Calculations on monoclinic Rb9Cr2P4H5 (C2/m, No. 12) with r2SCAN+rVV10 yield a largest atomic moment of 2.71 μB, a magnetisation of 0.00 T, a size of the spin polarisation at Fermi level of 0.0 % and a lead of parallel spins over the best other order of -71 meV per magnetic atom.
Calculations on orthorhombic GeVCl4 (I212121, No. 24) with r2SCAN+U yield a largest atomic moment of 2.49 μB, a magnetisation of 0.00 T and a lead of parallel spins over the best other order of -11.2 meV per magnetic atom.
With HSE, we obtain for tetragonal tungsten rhenium fluoride WReF8 (P4/mmm, No. 123) a largest atomic moment of 1.37 μB and a magnetisation of 0.00 T.
Calculations on monoclinic lanthanum iron gallium carbide La2Fe2Ga2C (C2/m, No. 12) with r²SCAN yield a largest atomic moment of 2.15 μB, a magnetisation of 0.00 T, a size of the spin polarisation at Fermi level of 0.0 % and a lead of parallel spins over the best other order of -230 meV per magnetic atom.
Calculations on Cr2TiO6 (P42/mnm) with r²SCAN yield a largest atomic moment of 1.80 μB, a magnetisation of 0.53 T, a size of the spin polarisation at Fermi level of 100 % and a lead of parallel spins over the best other order of 53.4 meV per magnetic atom.
Calculations on gamma-Li2CuZrO4 with r²SCAN yield a largest atomic moment of 0.65 μB, a magnetisation of 0.00 T and a lead of parallel spins over the best other order of -1 meV per magnetic atom.
Calculations on rhombohedral barium europium bismuth oxide Ba2EuBiO6 (R-3, No. 148) with r2SCAN+rVV10 (remark: the magnetic order is undecided) yield a largest atomic moment of 5.90 μB, a magnetisation of 0.43 T and a lead of parallel spins over the best other order of 0.0 meV per magnetic atom.
Calculations on hexagonal GdTh2SbAs2 (P63/mmc, No. 194) with r2SCAN+rVV10 yield a largest atomic moment of 7.06 μB, a magnetisation of 0.00 T, a size of the spin polarisation at Fermi level of 0.0 % and a lead of parallel spins over the best other order of -5 meV per magnetic atom.
With r2SCAN+U, we obtain for CrF2 (Cmce) a largest atomic moment of 2.91 μB, a magnetisation of 0.00 T and a lead of parallel spins over the best other order of -108 meV per magnetic atom. As measured, CrF2 (distorted rutile, P21/c) has an ordered moment of 4 μB (for Cr).
With r2SCAN+rVV10, we obtain for Fe(OH)Cl (C2/m) a largest atomic moment of 3.37 μB, a magnetisation of 0.00 T and a lead of parallel spins over the best other order of -6 meV per magnetic atom.
Calculations on cubic perovskite SrFeO3 with r²SCAN yield a largest atomic moment of 3.21 μB, a magnetisation of 0.82 T, a size of the spin polarisation at Fermi level of 10 % and a lead of parallel spins over the best other order of 6 meV per magnetic atom. When it is measured, the ordered moment is 2.96 μB (for Fe, at 2 K, by neutron diffraction, on a single crystal) and the saturation moment per atom is 0.7 μB (in a saturating field, 4 K, pulsed-field magnetization along [111]).
With GGA-PBE, we obtain for stannite-type Cu2FeSnSe4 a largest atomic moment of 3.04 μB, a magnetisation of 0.00 T, a size of the spin polarisation at Fermi level of 0.0 % and a lead of parallel spins over the best other order of -28 meV per magnetic atom.
Calculations on monoclinic FeSbO2F4 (Cc, No. 9) with r2SCAN+U yield a largest atomic moment of 3.88 μB, a magnetisation of 0.00 T and a lead of parallel spins over the best other order of -42 meV per magnetic atom.
Calculations on rhombohedral lutetium vanadium molybdenum oxide Lu4V3MoO14 (R-3m, No. 166) with r2SCAN+U yield a largest atomic moment of 1.09 μB, a magnetisation of 0.23 T and a lead of parallel spins over the best other order of 8 meV per magnetic atom.
Calculations on tetragonal sodium iron oxide NaFeO2 (I-42d, No. 122) with GGA-PBE yield a largest atomic moment of 3.23 μB, a magnetisation of 0.00 T and a lead of parallel spins over the best other order of -611 meV per magnetic atom. Experimentally, NaFeO2 (R-3m) has a saturation moment per atom of 1.25 μB (in a saturating field, pulsed-field magnetization to 25 T). Experimentally, NaFeO2 (β, Pna21) has an ordered moment of 4.2 μB (for Fe, 290 K).
Calculations on cubic sodium europium rhenium hydride NaEu2ReH6 (Fm-3m, No. 225) with r²SCAN yield a largest atomic moment of 6.81 μB, a magnetisation of 1.40 T and a lead of parallel spins over the best other order of 15 meV per magnetic atom.
With r²SCAN, we obtain for MnFeCo4P2 (P4/nmm) a largest atomic moment of 3.49 μB, a magnetisation of 1.71 T, a size of the spin polarisation at Fermi level of 95 % and a lead of parallel spins over the best other order of 107 meV per magnetic atom.
Calculations on Li2GeTcO5 (P4/nmm) with r2SCAN+rVV10 yield a largest atomic moment of 1.48 μB, a magnetisation of 0.00 T and a lead of parallel spins over the best other order of -194 meV per magnetic atom.
Calculations on cubic EuRe2 intermetallic (Fd-3m, No. 227) with r²SCAN yield a largest atomic moment of 6.58 μB, a magnetisation of 0.00 T and a size of the spin polarisation at Fermi level of 0.0 %.
With r²SCAN, we obtain for orthorhombic thorium protactinium oxide Th3PaO8 (Cmmm, No. 65) a largest atomic moment of 0.73 μB, a magnetisation of 0.00 T and a lead of parallel spins over the best other order of -16.9 meV per magnetic atom.
With r²SCAN, we obtain for tetragonal Ca2FeO3Br (P4/nmm, No. 129) a largest atomic moment of 3.60 μB, a magnetisation of 0.00 T and a lead of parallel spins over the best other order of -276 meV per magnetic atom.
Calculations on tetragonal Ag(BF4)F (P4/n, No. 85) with GGA-PBE yield a largest atomic moment of 0.20 μB, a magnetisation of 0.00 T and a lead of parallel spins over the best other order of -7 meV per magnetic atom.
Calculations on monoclinic cesium copper oxide Cs3Cu2O5 (C2/m, No. 12) with r²SCAN (remark: the magnetic order is undecided) yield a largest atomic moment of 0.44 μB, a magnetisation of 0.00 T and a lead of parallel spins over the best other order of 0.0 meV per magnetic atom.
Calculations on orthorhombic Ta2FeCAs (Cmcm, No. 63) with r²SCAN yield a largest atomic moment of 2.42 μB, a magnetisation of 0.00 T, a size of the spin polarisation at Fermi level of 0.0 % and a lead of parallel spins over the best other order of -11.4 meV per magnetic atom.
With GGA-PBE, we obtain for tetragonal lithium manganese sulfide Li2Mn3S4 (I-42m, No. 121) a largest atomic moment of 3.75 μB and a magnetisation of 0.00 T.
Calculations on hexagonal scandium nickel telluride Sc6NiTe2 (P-62m, No. 189) with r²SCAN (remark: the magnetic order is undecided) yield a largest atomic moment of 0.06 μB, a magnetisation of 0.04 T, a size of the spin polarisation at Fermi level of 19 % and a lead of parallel spins over the best other order of 1 meV per magnetic atom.
With r2SCAN+U, we obtain for orthorhombic lead iron oxide PbFeO2 (Imma, No. 74) a largest atomic moment of 3.41 μB, a magnetisation of 0.00 T and a lead of parallel spins over the best other order of -59 meV per magnetic atom.
With r²SCAN, we obtain for monoclinic lithium chromium fluoride LiCr2F6 (C2, No. 5) a largest atomic moment of 3.11 μB, a magnetisation of 0.83 T and a lead of parallel spins over the best other order of 4 meV per magnetic atom.
Calculations on orthorhombic gadolinium manganese iodide Gd2Mn2I (Cmcm, No. 63) with r2SCAN+rVV10 yield a largest atomic moment of 7.27 μB, a magnetisation of 0.00 T and a size of the spin polarisation at Fermi level of 0.0 %.
Calculations on Li3Fe2O5 (Cc) with r2SCAN+U yield a largest atomic moment of 3.81 μB, a magnetisation of 0.12 T and a lead of parallel spins over the best other order of -81 meV per magnetic atom.
With r2SCAN+U, we obtain for Na2Mn9O18 (Pbam) (remark: the magnetic order is undecided) a largest atomic moment of 3.33 μB and a magnetisation of 1.07 T.
Calculations on Cs2CrTe2 (Ibam) with GGA-PBE yield a largest atomic moment of 3.58 μB, a magnetisation of 0.21 T, a size of the spin polarisation at Fermi level of 100 % and a lead of parallel spins over the best other order of 3 meV per magnetic atom.